Simulation summary

compound, symmetry, case, method, remark, result, lab value
Cr1 Ir1 Ru5 Ti1, #38, at 16 GPa, optB88-vdW, -, volume per atom 13.3 Å³ per atom, -
BaGaAlTe4, P4/nbm, -, PET-OMat-S+D3(BJ) (machine-learned potential), -, elastic stiffness c44 15.91 GPa; Voigt-Reuss-Hill Poisson ratio ν_VRH 0.246; longitudinal wave speed cL in a polycrystal 2.900 km s⁻¹; shear sound speed (polycrystalline) 1.682 km s⁻¹; θD^el 171.7 K, -
Au1 K3 Se2, #167, -, r²SCAN, -, ΔEf -1.13 eV atom⁻¹, -
Cs1 F6 Ta1, #225, -, HSE, without LO-TO splitting, maximum zone-center phonon frequency (no LO-TO splitting) 701 1/cm, -
C3 Ge1 Si4, #121, -, PET-MAD-S 1.6 (machine-learned potential), -, volume per atom 12.5 Å³ per atom, -
Cu3 Li2 Ni3, #69, -, TM, -, ΔEf 0.07 eV atom⁻¹, -
WMoPtAl, F-43m, -, HISS, without LO-TO splitting, maximum zone-center phonon frequency (no LO-TO splitting) 306 1/cm, -
RbLiO, F-43m, -, LDA, -, volume per atom 17.6 Å³ per atom, RbLiO (Pnma): volume = 17.11 Å³/atom (diffraction)
Bi4 Rh4 S1 Se3, #146, -, PET-OMat-S+D3(BJ) (machine-learned potential), -, ΔEf -0.43 eV atom⁻¹, -
Ag1 Ba1 Se3 Y1, #63, -, r²SCAN, without LO-TO splitting, maximum zone-center phonon frequency (no LO-TO splitting) 192 1/cm, -
Ba1 Co1 Rh1 Sb2, #119, -, HSE, -, ΔEf -0.71 eV atom⁻¹, -
BaZrO3, I4/mcm, "+3% biaxial strain in the (001) plane, other dimensions held", r²SCAN, doubtful, total energy per atom referenced to zero strain 30.24 meV per atom; direction-averaged in-plane stress σip (positive for tension) 10.10 GPa, -